1. tetragonal BST50 (space group #123), under 3 GPa pressure: DFT (LDA) calculated band gap E$_{g}$ 1.73 eV [measured: Ba0.5Sr0.5TiO3 (alloy, Pm-3m): optical gap 3.05 eV (film, spin-coated at 5500 rpm on Si, annealed at 850 C, Tauc plot from reflectance)]
2. TiGeSi2O8 (space group P3m1), at 5 GPa: HSEsol calculated band gap E$_{g}$ 6.30 eV
3. tetragonal PbSnF$_{2}$Cl$_{2}$ (space group #99): DFT-PBEsol calculated band gap E$_{g}$ 2.47 eV
4. rhombohedral ordered AlP$_{0.4}$As$_{0.6}$ (space group #160): DFT (LDA) calculated band gap E$_{g}$ 1.26 eV
5. hexagonal chromium disilicide: LDA (VWN) calculated band gap E$_{g}$ 0.29 eV [measured: band gap 0.35 eV (C40, thermal gap, resistivity and Hall effect)]
6. rhombohedral scandium gallium aluminum sulfide (Sc$_{2}$GaAlS$_{6}$) (space group #146): DFT-PBEsol calculated band gap E$_{g}$ 1.47 eV
7. tetragonal ordered In$_{0.5}$Ga$_{0.5}$Bi (space group #123), ε$_{biax}$ = +1.5% in the (001) plane: DFT-PBE calculated band gap E$_{g}$ 0.00 eV
8. trigonal GeTi$_{3}$O$_{8}$ (space group #149): DFT-PBEsol calculated band gap E$_{g}$ 3.56 eV
9. tetragonal TaSbO$_{5}$ (space group #107): HSE06@PBE calculated band gap E$_{g}$ 3.92 eV
10. monoclinic copper tin oxide (CuSnO$_{2}$) (space group #6): LDA+U calculated band gap E$_{g}$ 0.00 eV
11. rhombohedral GeBiSbTe4 (space group #160), -1.2% [1-100] uniaxial strain: DFT (LDA) calculated band gap E$_{g}$ 0.18 eV [measured: unstrained GeBiSbTe4 (trigonal, R-3m): band gap 0.2 eV]
12. tetragonal silver mercury nitride (AgHg$_{2}$N) (space group #123): revPBE calculated band gap E$_{g}$ 0.00 eV
13. Na3As-type lithium phosphide: DFT-HSE06 calculated band gap E$_{g}$ 1.38 eV
14. Al4Se3S (space group P3m1): HSE06@PBE calculated band gap E$_{g}$ 1.88 eV
15. monoclinic ordered In$_{0.5}$Ga$_{1.5}$O$_{3}$ (space group #8): HSE06@PBE calculated band gap E$_{g}$ 2.87 eV [measured: In0.5Ga1.5O3 (alloy): band gap 4.55 eV (PLD film)]
16. Cd2SSe (space group R-3m), on the lattice of Hg2SSe: WC calculated band gap E$_{g}$ 0.00 eV
17. FeB-type TiSi (space group Pnma), -3.6% uniaxial strain along [010]: DFT-PBE calculated band gap E$_{g}$ 0.00 eV [measured: unstrained TiSi (Pnma): band gap 0 eV (metallic, no gap)]
18. SrMg2P2 (space group P-3m1): GW (G₀W₀@PBE) calculated band gap E$_{g}$ 2.34 eV
19. GeFe2O4 (space group Fd-3m), at 3 GPa: DFT-PBEsol calculated band gap E$_{g}$ 0.00 eV [measured: GeFe2O4 (spinel, Fd-3m) at ambient pressure: optical gap 2.3 eV (single crystal, approximate, optical absorption edge)]
20. monoclinic tin tungsten oxide (SnWO$_{5}$) (space group #6): GW (G₀W₀@PBE) calculated band gap E$_{g}$ 1.55 eV
21. In4PAs2Sb (space group Cm): optB86b-vdW calculated band gap E$_{g}$ 0.00 eV
22. rhombohedral ordered AlP$_{0.5}$As$_{0.5}$ (space group #160), (0001) biaxial strain, ε$_{∥}$ = +1%, ε$_{⊥}$ = 0: DFT-PBE calculated band gap E$_{g}$ 1.47 eV
23. GaAlBi2 (space group P-4m2): mBJ calculated band gap E$_{g}$ 0.00 eV
24. cubic PbFCl (space group #216): HSE06@PBE calculated band gap E$_{g}$ 4.77 eV [measured: PbFCl (P4/nmm): band gap 5.2 eV (single crystal, reflection spectroscopy)]
25. orthorhombic ordered SnS$_{0.5}$Se$_{0.5}$ (space group #31), (010) biaxial strain, ε$_{∥}$ = +3%, ε$_{⊥}$ = 0: DFT-HSE06 calculated band gap E$_{g}$ 1.44 eV
26. tetragonal potassium zinc oxide (K$_{2}$Zn$_{6}$O$_{7}$) (space group #136): DFT-HSE06 (remark: doubtful: the cells may differ in a second way, such as a distortion that only some of them made, so their differences needn't come from the stated change) calculated band gap E$_{g}$ 2.53 eV
27. rhombohedral ordered Mg$_{0.5}$Cd$_{0.5}$Se (space group #160): HSE06@PBE calculated band gap E$_{g}$ 2.19 eV
28. HfZrN2Br2, sheet: HSE06@PBE calculated band gap E$_{g}$ 3.02 eV
29. antimony selenide, nanosheet: LAK calculated band gap E$_{g}$ 1.20 eV
30. tetragonal barium cobalt iron arsenide (BaCoFeAs$_{2}$) (space group #119), ε$_{biax}$ = -1% in the (001) plane: DFT-PBEsol calculated band gap E$_{g}$ 0.00 eV
31. A15 Zr$_{3}$Au (space group #223), ε$_{biax}$ = -2% in the (110) plane: DFT-PBE calculated band gap E$_{g}$ 0.00 eV [measured: unstrained Zr3Au (Pm-3n): band gap 0 eV (a metal, no gap)]
32. trigonal ordered HfS0.5Se0.5Te (space group P3m1), P3m1 ordering, 40% unlike pairs: r2SCAN+rVV10 calculated band gap E$_{g}$ 0.00 eV